{"formula": "trigonal Sn5As2Te2", "sg": "P-3m1, #164", "xc": "r2SCAN, from the optical spectrum", "Drude plasma frequency [eV]": 2.74}
{"formula": "Sb2SiO5", "sg": "C2/c", "xc": "r2SCAN+rVV10", "compression modulus [GPa]": 70}
{"formula": "triclinic ordered Ba0.5Sr1.5ScGaO5", "sg": "P1, #1", "xc": "r2SCAN", "volume [A^3/atom]": 14.5}
{"formula": "orthorhombic BaGe2O5", "sg": "Pbam, #55", "xc": "HSE06", "volume [A^3/atom]": 12.6}
{"formula": "hexagonal Mn3Co3Ge2As", "sg": "P-62m, #189", "xc": "r2SCAN", "compression modulus [GPa]": 150}
{"formula": "InGaS2", "sg": "R3m", "case": "bands: hse06, direction: fastest, kelvin: 300, field: 100, length: 50, height: 0.8", "xc": "ensemble Monte Carlo (on r2SCAN's valleys corrected by HSE06, with an input set by hand)", "remark": "with an input chosen by hand", "electron v_d,max [10⁷ cm/s]": 1.24, "field strength at which the electron drift velocity rises to 90% of its maximum [kV/cm]": 50, "threshold field E_th for peak electron velocity [kV/cm]": 74, "relative decrease in electron velocity between the peak-velocity field and twice that field [%]": 30, "electron drift velocity under an applied field of 100 kV/cm [10⁷ cm/s]": 1.14, "average electron energy at 100 kV/cm [eV]": 0.319}
{"formula": "rhombohedral TlBiSe2 (thallium bismuth selenide)", "sg": "R-3m, #166", "xc": "HSE06 with spin-orbit coupling where it matters, averaged at 300 K", "average effective mass of holes with the HSE06 hybrid functional [m₀]": 0.18}
{"formula": "trigonal ordered Sc0.25Al0.75N", "sg": "P3m1, #156", "xc": "HSE06", "theoretical band gap [eV]": 4.64}
{"formula": "L12 MnNi3", "sg": "Pm-3m, #221", "xc": "r2SCAN, at 300 K with vibrations", "phonon-corrected volume V at 300 K from the r2SCAN meta-GGA [A^3/atom]": 11.31, "observed": "volume 11.60 Å³/atom (diffraction)"}
{"formula": "rhombohedral Al2Zr3O6(BO3)2", "sg": "R-3, #148", "xc": "r2SCAN", "G [GPa]": 90, "elastic modulus [GPa]": 230}
{"formula": "trigonal Bi4CdS7 (bismuth cadmium sulfide)", "sg": "P-3m1, #164", "xc": "r2SCAN+rVV10", "mass per unit volume [g/cm³]": 6.47, "energy above the lowest-energy combination of other phases [meV/atom]": 32, "E_coh [eV atom⁻¹]": 3.23}
{"formula": "monoclinic Cs2AuPO4", "sg": "C2/m, #12", "xc": "r2SCAN", "static dielectric constant ε_0": 6.6}